Calculations on CrAgF6 (space group P-1) with DFT-HSE06 (remark: relaxed again to a b axis 6% longer than its try's) yield a band strength A of the most intense infrared absorption with the HSE06 hybrid functional of 1171 km/mol per formula unit, a total IR intensity per unit volume (HSE06) of 31.46 km/mol per Å³, a fraction of the total IR intensity in the strongest line (HSE06) of 33 % and a highest Γ-point phonon frequency without LO–TO splitting (HSE06) of 655 cm-1. With r²SCAN+rVV10, we obtain for zinc phosphate (space group C2/c) a magnetic moment of 0.00 μB per atom. Calculations on Sn2In2Rb (space group I4/mmm) with r²SCAN+rVV10 yield a ΔHf of -0.24 eV/atom. With r²SCAN, quasi-harmonic to first order, we obtain for Sc2ZnN (space group Cmcm) a r²SCAN orientation-averaged coefficient of linear thermal expansion at 300 K of 10.39 ×10⁻⁶ K⁻¹, a mean linear CTE (300–1000 K, r2SCAN) of 11.6 ×10⁻⁶ K⁻¹, an average Grüneisen parameter at 300 K (r2SCAN) of 1.44 and a r2SCAN thermal pressure coefficient at 300 K of 3.43 MPa/K. Calculations on zinc silicate-III with DFT-HSE06 yield a ΔHf of -2.17 eV/atom. In the lab, Zn2SiO4 (R-3) shows a formation enthalpy of -1636.7 kJ/mol (298 K). Calculations on SrAs2S4 (space group P1) with DD-r²SCANH with spin-orbit coupling yield a DD-r2SCANH minimum direct gap minus fundamental gap of 0.09 eV. With DFT-r2SCAN, we obtain for half-Heusler SnCoNb a theoretical EP at the smallest direct gap of 0.28 eV. With DFT-PBEsol, we obtain for SnVTiC (space group P6_3mc) a magnetic moment of 0.00 μB per atom. Calculations on ordered Bi2Te2.5Se0.5 (space group R-3m) with r²SCAN+rVV10 yield a mean atomic volume of 34.0 A^3/atom. With HSE06 with independent particles, we obtain for wurtzite ZnTe (space group P63mc) an independent-particle optical dielectric constant from the HSE06 band structure of 6.90 and an α at 248 nm based on the HSE06 electronic structure of 120.09 per μm. Experimentally, ZnTe (F-43m) has an electronic permittivity of 7.28. Calculations on MoTa2Ti (space group Immm) with r²SCAN, for the best-conducting or the mean polarisation (remark: above a zero of ε1 at 2.18 eV that is too damped to count) yield a ħω_p of the lowest plasmon (most conductive polarisation or polarisation average) of 10.52 eV. Calculations on ZnCu2SiTeSe3 (space group Cm) with strained cells' levels (r²SCAN, without spin-orbit coupling) yield a deformation potential constant E1 for electrons of 5.8 eV.